Simulation summary

Crystal & Symmetry & Case & experimental value & Functional & Remark & Highest-frequency Γ mode without LO–TO splitting [cm^-1] \\
\hline
B2 MnNi & - & uniaxial [110] strain of +1.6% & - & HSEsol & without LO-TO splitting & 270 \\
Cr5Pb & Cmmm & fixed V5Pb cell & - & MACE-MPA-0 (machine-learned potential) & without LO-TO splitting & 227 \\
GeHfO4 & I41/amd & - & - & PET-OMAD-S (machine-learned potential) & without LO-TO splitting & 889 \\
Al2AsB2P3 & P3m1 & - & - & DFT-LDA & without LO-TO splitting & 726 \\
AlCo3Ti2 & Cmmm & - & - & PET-OMat-S (machine-learned potential) & without LO-TO splitting & 334 \\
SnV2 & I4/mmm & at a pressure of 9 GPa & - & GGA-PBEsol & without LO-TO splitting & 288 \\
SnSrTe2 & R-3m & - & - & PET-OMat-S (machine-learned potential) & without LO-TO splitting & 128 \\
CCuTaTi & R3m & - & - & GGA-PBEsol & without LO-TO splitting & 685 \\
GaInTe4Zn & I-4 & - & - & GGA-PBEsol & without LO-TO splitting & 218 \\
O4Sr3Zn & I-42m & - & - & GGA-PBEsol & without LO-TO splitting & 496 \\
Si2TaZr2 & P4/mbm & - & - & GGA-PBEsol & without LO-TO splitting & 440 \\
TaNi2In & Fm-3m & - & - & r²SCAN & without LO-TO splitting & 198 \\
KLuTe2 & R-3m & - & - & AM05 & without LO-TO splitting & 150 \\
Ru2CuAl & P4/mmm & - & - & AM05 & without LO-TO splitting & 358 \\
AsGaIn5P5 & P3m1 & (11-20)-plane biaxial strain: +2% & - & PET-OMat-S (machine-learned potential) & without LO-TO splitting & 325 \\
K2PbHfTe4 & P2/m & - & - & BEEF-vdW & without LO-TO splitting & 143 \\
NbO4Y & P21/c & - & NbO4Y (M fergusonite (monoclinic), C2/c): highest zone-centre phonon 815 cm⁻¹ (powder, Raman-active modes only, Raman spectroscopy) & SevenNet-0 (machine-learned potential) & without LO-TO splitting & 756 \\
AlAs & Pa-3 & on the lattice of GaAs & unstrained AlAs (zinc blende, F-43m): highest zone-centre phonon 363 cm⁻¹ (Raman) & r²SCAN & without LO-TO splitting & 365 \\
Mg3O5Zn2 & R-3m & - & - & GGA-PBEsol & without LO-TO splitting & 643 \\
Al3Ga4N7 & R3m & - & - & PET-OMAD-S (machine-learned potential) & without LO-TO splitting & 790 \\
Ga2Al3Se8 & C2/m & - & - & MACE-MPA-0 (machine-learned potential) & without LO-TO splitting & 285 \\
CaIrPtSi2 & I-4m2 & - & - & HSE & without LO-TO splitting & 484 \\
CrO7P2Zn & P1 & - & - & SevenNet-l3i5 (machine-learned potential) & without LO-TO splitting & 1125 \\
CdPb3Se3Te & R3m & - & - & optB88-vdW & without LO-TO splitting & 141 \\
CdCu3Rh2 & Cmmm & - & - & r²SCAN & without LO-TO splitting & 235 \\
AsIn4N3 & P3m1 & under uniaxial strain of -3.6% in the [0001] direction, other dimensions fixed & - & PET-OMat-S (machine-learned potential) & without LO-TO splitting & 531 \\
Ag3Nb & P4/nmm & - & - & PET-OMat-S (machine-learned potential) & without LO-TO splitting & 213 \\
AlCuPd2 & I4/mmm & - & - & PET-OMat-S (machine-learned potential) & without LO-TO splitting & 265 \\
Au2Mn & I4/mmm & fixed TiAu2 cell & - & GGA-PBEsol & without LO-TO splitting & 176 \\
AgF6NaTi & P312 & - & - & GGA-PBEsol & without LO-TO splitting & 569 \\
MoRu2Zn & Fm-3m & at a pressure of 10 GPa & - & HSE & without LO-TO splitting & 264 \\
Li2PbSe3 & Imm2 & - & - & DFT-LDA & doubtful: it relaxed to a cell whose proportions differ from the given one's by over 8%; without LO-TO splitting & 423 \\